Co4RhH (space group I4/m) by r²SCAN -> density 9.32 g/cm³, energy above competing phases 73 meV/atom, cohesive energy 4.38 eV/atom, states at Fermi level 0.78 per eV per atom
Al₂CuZr (space group R-3m) by GGA-PBEsol -> mean linear thermal expansion at 300 K in the full quasi-harmonic approximation by PBEsol 11.1 10⁻⁶/K, share of the other modes' expansion at 300 K that stiffening modes cancel, by PBEsol 0.0 %
Hf₂CBr₂ (space group R-3m) by r2SCAN+rVV10 -> energy of formation -1.39 eV per atom
AuIn3Bi (space group R3m) by r²SCAN -> density 8.27 g/cm³, cohesive energy 2.69 eV/atom, states at Fermi level 0.344 per eV per atom
alpha-tin monoselenide by r²SCAN -> density 5.80 g/cm³, energy above competing phases -90 meV/atom, cohesive energy 3.33 eV/atom [expt.: density 6.18 g/cm³ (orthorhombic), cohesive energy 619 kJ/mol (heats of formation)]
Na2LiAl2P3 (space group C2221) by HSE -> theoretical band gap 1.50 eV
CrLu₃O₆ (space group Ia-3) by r2SCAN+U -> density 8.69 g/cm³, energy above competing phases 77 meV/atom
Li₃BAs₂Se₈ (space group I-4) by r²SCAN -> net moment 0.00 μB per atom
SnLi₄S₃ (space group Pmmn) by HSE -> theoretical band gap 1.66 eV
MnSeO₄ (manganese selenate) (space group I-4) by r2SCAN+U -> volume 19.2 Å³ per atom [expt.: MnSeO4 (Pnma): volume 13.39 Å³/atom (diffraction)]
Cr₅Si₃ (space group I4/mcm) by GGA-PBE -> shear modulus 135 GPa, Young's modulus 338 GPa
NaUOsO6 (space group Cm) by r²SCAN -> energy of formation -2.21 eV per atom
Na₂S₂O₇ (sodium disulfate) (space group C2) by GGA-PBEsol -> density 2.45 g/cm³ [expt.: Na2S2O7 (P-1): density 2.658 g/cm³]
BaLi₂Sb (space group P4/nmm) by r²SCAN -> energy of formation -0.78 eV per atom
MgCuTlSe₂ (space group I-4m2) by GGA-PBEsol -> net moment 0.00 μB per atom
MnCoS₂ (space group R3m) by r²SCAN -> density 3.77 g/cm³, energy above competing phases 37 meV/atom, cohesive energy 4.24 eV/atom
matlockite-type barium chloride fluoride (space group P4/nmm) by r²SCAN -> volume 23.4 Å³ per atom [expt.: volume 23.25 Å³/atom (diffraction)]
Ga6Te7I4 (space group Imm2) by r²SCAN -> volume 46.1 Å³ per atom
GeSb₄Te₄ (space group P-3m1) by r2SCAN+rVV10 -> energy of formation -0.07 eV per atom
ThBa₂O₄ (space group P2₁/c), no spin by r²SCAN -> theoretical band gap 3.86 eV
Lu₃BBi (space group Pm-3m) by r²SCAN -> density 10.58 g/cm³, cohesive energy 4.84 eV/atom, states at Fermi level 0.47 per eV per atom
K₂C₃O₇ (space group P1) by r²SCAN -> energy of formation -1.63 eV per atom
ZrNBr (space group R-3m) by r2SCAN+D3 -> energy of formation -1.93 eV per atom
FeCsSi₂O₆ (space group P1) by r2SCAN+U -> density 3.43 g/cm³
U₂CaO₆ (space group Immm) by r²SCAN -> energy of formation -3.56 eV per atom
AlAuLu (space group P-62m) by r²SCAN -> bulk modulus 111 GPa
D022 vanadium trialuminide (space group I4/mmm) by r²SCAN -> volume 14.4 Å³ per atom
GaCu₂Li (space group P6₃/mmc) by r²SCAN -> volume 13.7 Å³ per atom
GdSiTe₃ (space group R-3) by r2SCAN+rVV10 -> density 5.62 g/cm³, cohesive energy 4.19 eV/atom
Cs3LiPb4 (space group Cmcm) by GGA-PBE -> volume 49.2 Å³ per atom
Ni₂TlSe₂ (space group I4/mmm) by r2SCAN+rVV10 -> theoretical band gap 0.00 eV [expt.: band gap 0 eV (a metal, no gap)]
ZnAl₂Se₄ (zinc aluminum selenide) (space group Amm2) by HSEsol -> theoretical least direct gap 2.04 eV, density 4.39 g/cm³, energy above competing phases 47 meV/atom [expt.: ZnAl2Se4 (I-4): band gap 3.52 eV (at 13 K, by optical spectroscopy, on a single crystal); ZnAl2Se4 (chalcopyrite type, I-4): density 4.37 g/cm³]